First-principles data

Mo2SeTe3, sheet, +1% uniaxial strain in its plane, at right angles to a shortest lattice vector, other dimensions held by HSE (remark: doubtful) => electron affinity 3.46 eV
MnP-type FeP (Pnma) by LDA => volume per atom 10.8 Å³ per atom [experimental value: volume = 11.80 Å³/atom (diffraction)]
B2 CsI, at 1.5 GPa by PET-OMat-S (machine-learned potential) => volume per atom 45.5 Å³ per atom [experimental value: CsI (Pm-3m) at ambient pressure: volume = 47.62 Å³/atom (diffraction)]
rhombohedral La3Ir8Ag (R3m, rhombohedral), +1.5% biaxial strain in the (0001) plane, other dimensions held by PET-MAD-S 1.6 (machine-learned potential) => strain energy 9.627 meV atom⁻¹, average in-plane normal stress (+ tensile, − compressive) 5.305 GPa
Cu2In2SSe3 (C2) by HSE => theoretical direct gap Eg,dir 0.794 eV [experimental value: CuInSe1.5S0.5 (alloy, I-42d): band gap = 1.1 eV (film, 295 K, optical transmission)]
rhombohedral CuBiF4 (R-3m, rhombohedral) by PBEsol0 => theoretical band-gap energy 3.43 eV
tetragonal Fe3Co2Pt (P4/mmm, tetragonal) by GGA-PBEsol => formation enthalpy -0.07 eV per atom
L10 NiCu by GGA-PBEsol (remark: doubtful) => density of electronic states g(E) within roughly 0.2 eV on either side of the Fermi level 1.146 states/eV per atom
tetragonal YTaO4 (P-4m2, tetragonal) by GGA-PBE (remark: doubtful) => CBM effective mass 0.68 m_e
orthorhombic ScInAlN3 (Imm2, orthorhombic) by GGA-PBEsol (remark: without LO-TO splitting) => highest-frequency Γ mode without LO–TO splitting 600 1/cm
hexagonal Lu2O3 by GW (G₀W₀@PBE) (remark: doubtful) => theoretical direct gap Eg,dir 4.196 eV [experimental value: Lu2O3 (cubic, Ia-3): band gap = 5.8 eV]
orthorhombic Zr2WVO8 (Cmmm, orthorhombic), -1.5% biaxial strain in the (001) plane by GGA-PBEsol => net magnetization 0.25 Bohr magnetons per atom